DFT results

## hexagonal Gd2O3 (P-3m1)
PBEsol results
a-axis lattice constant: 3.705 angstrom
unit-cell parameter c: 5.834 angstrom
calculated density: 8.678 g/cm^3
mean nearest-neighbour distance: 2.299 angstrom
minimum nearest-neighbour distance: 2.229 angstrom
measured: Gd2O3 (Ia-3): density = 7.407 g/cm³ (291 K, pycnometry)

## Ta3Sb (Pm-3n), Ge substituting for Sb, 1 in 8
PBE results
a-axis lattice constant: 5.285 angstrom
doped-site bond distance d_avg, averaged over the 12 nearest neighbours: 2.911 angstrom
volume change per atom: -0.825 %

## trigonal CoPtCu (P3m1), Ru incorporated on the Co sublattice (RuCo), x_Ru = 11.1%
PBEsol results
a-axis lattice constant: 2.642 angstrom
unit-cell parameter c: 6.305 angstrom
doped-site bond distance d_avg, averaged over the 12 nearest neighbours: 2.624 angstrom
volume change per atom: 0.865 %

## trigonal ZrSnS₄ (P3m1), Ga incorporated on the Sn sublattice (GaSn), 1 out of 4
r2SCAN+D3(BJ) results
a-axis lattice constant: 3.646 angstrom
unit-cell parameter c: 11.59 angstrom
doped-site bond distance d_avg, averaged over the 6 nearest neighbours: 2.494 angstrom
volume change per atom: -3.160 %

## β-FeB
PBE results
a-axis lattice constant: 5.444 angstrom
lattice parameter b: 2.947 angstrom
unit-cell parameter c: 4.005 angstrom
calculated density: 6.891 g/cm^3
mean nearest-neighbour distance: 1.968 angstrom
minimum nearest-neighbour distance: 1.791 angstrom
measured: a = 5.493 Å (polycrystal, XRD, on the paper's own axes), density = 6.75 g/cm³

## 2H-MoTe2 (P63/mmc)
r2SCAN+rVV10 results
a-axis lattice constant: 3.546 angstrom
unit-cell parameter c: 14.21 angstrom
calculated density: 7.537 g/cm^3
mean nearest-neighbour distance: 2.724 angstrom
avg. interlayer spacing: 7.103 angstrom
measured: a = 3.52, c = 13.91 Å (single crystal, 100 K, single-crystal X-ray diffraction), density = 7.7 g/cm³

## SiGeO4 (Cmmm)
PBEsol results
a-axis lattice constant: 6.130 angstrom
lattice parameter b: 6.064 angstrom
unit-cell parameter c: 2.782 angstrom
calculated density: 5.290 g/cm^3
mean nearest-neighbour distance: 1.808 angstrom
average bond length from Si to its 6 closest atoms: 1.798 angstrom

## WMoS4 (Pmmn)
PBE+D3(BJ) results
a-axis lattice constant: 3.151 angstrom
lattice parameter b: 12.09 angstrom
unit-cell parameter c: 5.459 angstrom
calculated density: 6.513 g/cm^3
mean nearest-neighbour distance: 2.402 angstrom
avg. interlayer spacing: 6.047 angstrom

## rhombohedral ordered InP₀.₅As₀.₅ (R3m), Pb incorporated on the In sublattice (PbIn) (next to 3 As and 1 P), in-plane biaxial strain of +3%, (0001) orientation (pseudocubic {111}), 1-in-14 substitution
PBE results
a-axis lattice constant: 4.412 angstrom
unit-cell parameter c: 20.84 angstrom
doped-site bond distance d_avg, averaged over the 4 nearest neighbours: 2.773 angstrom
volume change per atom: 0.590 %

## HgMgSe2 (P63mc)
r2SCAN results
a-axis lattice constant: 4.297 angstrom
unit-cell parameter c: 13.96 angstrom

## trigonal MnFeTe₂ (P-3m1)
PBEsol results
a-axis lattice constant: 4.095 angstrom
unit-cell parameter c: 5.214 angstrom
calculated density: 8.027 g/cm^3
mean nearest-neighbour distance: 2.625 angstrom
minimum nearest-neighbour distance: 2.607 angstrom

## tetragonal CoPd₂Ni (P4/mmm), Cu incorporated on the Co sublattice (CuCo), x_Cu = 12.5%
PBE results
a-axis lattice constant: 3.834 angstrom
unit-cell parameter c: 3.630 angstrom
doped-site bond distance d_avg, averaged over the 12 nearest neighbours: 2.684 angstrom
volume change per atom: 0.166 %

## rhombohedral InF₃ (R-3c), Pb incorporated on the In sublattice (PbIn), 1 out of 8
r2SCAN results
a-axis lattice constant: 5.255 angstrom
unit-cell parameter c: 14.91 angstrom
doped-site bond distance d_avg, averaged over the 6 nearest neighbours: 2.231 angstrom
volume change per atom: 1.411 %

## tetragonal ZrCuSiAs (P4/nmm), Nb incorporated on the Zr sublattice (NbZr), 1 out of 8
PBEsol results
a-axis lattice constant: 3.623 angstrom
unit-cell parameter c: 9.520 angstrom
doped-site bond distance d_avg, averaged over the 8 nearest neighbours: 2.711 angstrom
volume change per atom: -0.793 %

## orthorhombic ordered Nb₀.₅Ta₀.₅Si (Pmm2), W incorporated on the Ta sublattice (WTa), 1 out of 8
PBEsol results
a-axis lattice constant: 3.206 angstrom
lattice parameter b: 3.976 angstrom
unit-cell parameter c: 4.883 angstrom
doped-site bond distance d_avg, averaged over the 12 nearest neighbours: 2.805 angstrom
volume change per atom: -0.346 %

## monoclinic In₃P₂As (Cm)
PBE results
a-axis lattice constant: 7.387 angstrom
lattice parameter b: 12.80 angstrom
unit-cell parameter c: 4.269 angstrom

## tetragonal BaPt₂S₃ (P4₁2₁2), Ca incorporated on the Ba sublattice (CaBa), 1 out of 4
PBE results
a-axis lattice constant: 6.883 angstrom
unit-cell parameter c: 12.26 angstrom
doped-site bond distance d_avg, averaged over the 8 nearest neighbours: 3.470 angstrom
volume change per atom: -1.134 %

## tetragonal CuO (P4₂/mmc)
PBE results
a-axis lattice constant: 2.952 angstrom
unit-cell parameter c: 5.160 angstrom
calculated density: 5.873 g/cm^3
mean nearest-neighbour distance: 1.960 angstrom
minimum nearest-neighbour distance: 1.960 angstrom
measured: CuO (tenorite, C2/c): density = 6.4 g/cm³

## GaAl2N3 (Cmc21)
PBE results
a-axis lattice constant: 3.157 angstrom
lattice parameter b: 16.41 angstrom
unit-cell parameter c: 5.098 angstrom

## cubic Mg₂OsH₆ (Fm-3m), Sc incorporated on the Mg sublattice (ScMg), 1 out of 16
r2SCAN results
a-axis lattice constant: 6.641 angstrom
doped-site bond distance d_avg, averaged over the 12 nearest neighbours: 2.322 angstrom
volume change per atom: 0.390 %

## γ-P₃N₅, O incorporated on the N sublattice (ON) (site 3 of 3), 1 out of 20
PBEsol results
a-axis lattice constant: 2.609 angstrom
lattice parameter b: 12.98 angstrom
unit-cell parameter c: 4.426 angstrom
doped-site bond distance d_avg, averaged over the 2 nearest neighbours: 1.630 angstrom
volume change per atom: 0.497 %

## ZnAl₂O₄ spinel, Li incorporated on the Zn sublattice (LiZn), 1 out of 4
LDA results
a-axis lattice constant: 8.004 angstrom
doped-site bond distance d_avg, averaged over the 4 nearest neighbours: 1.925 angstrom
volume change per atom: -0.800 %

## orthorhombic InGaAlSb₃ (Pmm2), Se incorporated on the Sb sublattice (SeSb) (site 4 of 6), 1 out of 12
PBEsol results
a-axis lattice constant: 4.430 angstrom
lattice parameter b: 4.450 angstrom
unit-cell parameter c: 18.56 angstrom
doped-site bond distance d_avg, averaged over the 4 nearest neighbours: 2.592 angstrom
volume change per atom: -0.874 %

## trigonal SnPtS₂Se₂ (P3m1), Bi incorporated on the Pt sublattice (BiPt) (site 2 of 2), x_Bi = 16.7%
r2SCAN+D3(BJ) results
a-axis lattice constant: 3.701 angstrom
unit-cell parameter c: 23.32 angstrom
doped-site bond distance d_avg, averaged over the 6 nearest neighbours: 2.762 angstrom
volume change per atom: 2.141 %

## zinc-blende CdS
PBE results
a-axis lattice constant: 5.932 angstrom
calculated density: 4.597 g/cm^3
mean nearest-neighbour distance: 2.569 angstrom
minimum nearest-neighbour distance: 2.569 angstrom
measured: a = 5.82 Å (zincblende, 300 K), density = 4.82 g/cm³ (cubic)

## orthorhombic Pb₃ZrSn₂O₉ (Amm2)
r2SCAN results
a-axis lattice constant: 4.116 angstrom
lattice parameter b: 17.46 angstrom
unit-cell parameter c: 5.897 angstrom
calculated density: 8.575 g/cm^3
mean nearest-neighbour distance: 2.108 angstrom
average bond length from Sn to its 6 closest atoms: 2.069 angstrom

## ZrZn2Ga (P4/mmm)
PBEsol results
a-axis lattice constant: 3.963 angstrom
unit-cell parameter c: 4.090 angstrom

## orthorhombic ZrN (Immm)
PBE results
a-axis lattice constant: 3.249 angstrom
lattice parameter b: 3.251 angstrom
unit-cell parameter c: 4.595 angstrom
calculated density: 7.200 g/cm^3
mean nearest-neighbour distance: 2.297 angstrom
average bond length from Zr to its 6 closest atoms: 2.298 angstrom
measured: ZrN (cubic, Fm-3m): density = 7.32 g/cm³ (293 K)

## Cd2Zn3Se2Te3 (R3m), P substituting for Te (next to 1 Cd and 3 Zn), 11.1% P
PBE results
a-axis lattice constant: 4.299 angstrom
doped-site bond distance d_avg, averaged over the 4 nearest neighbours: 2.386 angstrom
volume change per atom: -3.049 %

## rhombohedral ordered GaAs₀.₇₅Sb₀.₂₅ (R3m), Sn incorporated on the Ga sublattice (SnGa) (site 2 of 4), x_Sn = 25%
PBE results
a-axis lattice constant: 4.196 angstrom
unit-cell parameter c: 43.15 angstrom
doped-site bond distance d_avg, averaged over the 4 nearest neighbours: 2.840 angstrom
volume change per atom: 8.324 %

## orthorhombic LiGaSe₂ (Pna2₁), Br incorporated on the Se sublattice (BrSe) (site 1 of 2), 1 out of 16
PBEsol results
a-axis lattice constant: 7.024 angstrom
lattice parameter b: 8.245 angstrom
unit-cell parameter c: 6.577 angstrom
doped-site bond distance d_avg, averaged over the 4 nearest neighbours: 2.648 angstrom
volume change per atom: 1.592 %

## monoclinic CuAl₆ (C2/m)
PBE results
a-axis lattice constant: 8.948 angstrom
lattice parameter b: 4.000 angstrom
unit-cell parameter c: 6.213 angstrom